formula  space group  system  method  remark  result  experiment
CdGeN2  I-42d  +0.8% equibiaxial strain in (001)  r²SCAN  -  lattice strain perpendicular to the (001) planes -1.204 %  -
FrBiF6  R-3  -  SOGGA  -  volume 19.7 A^3/atom  -
SrAsH  P21/m  (010) in-plane biaxial strain of +1.6%, no out-of-plane cell relaxation  PET-OMAD-S (machine-learned potential)  without LO-TO splitting  highest phonon wavenumber at q = 0 (without LO–TO splitting) 1889 cm-1  -
ordered SnPtS3.5Te0.5  Cm  +3.6% shear deformation between [001] and [010]  HSE06  without LO-TO splitting  highest phonon wavenumber at q = 0 (without LO–TO splitting) 345 cm-1  -
P  Amm2  +2% biaxial strain in the (001) plane  HSE06+D3(BJ)  -  calculated direct gap Eg,dir 1.702 eV  unstrained P (orthorhombic layered black phosphorus, Cmce): band gap 0.3 eV (electrical measurements)
Bi2S2Se  R-3m  -  r2SCAN+D3(BJ)  -  softest optical mode frequency at q = 0 (negative if unstable) 42.42 cm-1; mean κ_lat (T = 300 K) 2.353 W/(m K); phonon thermal conductivity perpendicular to the c-axis at 300 K 3.134 W/(m K); phonon thermal conductivity along the c-axis at 300 K 0.789 W/(m K); mean phonon thermal conductivity κph at 300 K, excluding phonon-isotope scattering 2.359 W/(m K)  Bi2S2Se (Pnma): thermal conductivity 0.87 W/(m K) (polycrystal, 99% dense, 295 K, less the electrons' part, laser flash)
HfSnSe2Te2  P-3m1  -  r2SCAN+D3(BJ)  -  DOS near EF (about ±0.2 eV) 0.136 states/eV per atom  -
B2NP  R3m  +4.5% equibiaxial strain in (10-10)  SevenNet-l3i5 (machine-learned potential)  -  strain energy Es 56.81 meV per atom; average in-plane normal stress (+ tensile, − compressive) 22.65 GPa  -
HfTa5C6  P-3m1  -  PET-OMat-S (machine-learned potential)  -  volume 11.4 A^3/atom  -
ordered Ga0.5Al1.5NP  Pm  ε_[001] = +4.5%, uniaxial  revM06  -  calculated direct gap Eg,dir 2.904 eV  -
AuPd2Zn  I4/mmm  -  PBEsol  -  softest optical mode frequency at q = 0 (negative if unstable) 134.6 cm-1  -
Si7C  Pm  -  SCAN  doubtful: it includes the strain energy of another functional's geometry  heat of formation 0.17 eV per atom  -